DFT results

When Hg2La (P6/mmm) is measured, the volume is 25.83 Å³/atom (diffraction).
Q: What does PET-OMAD-S (machine-learned potential) give for Hg₂La (P6/mmm, hexagonal)?
A: The mean atomic volume is 25.1 Å3/atom.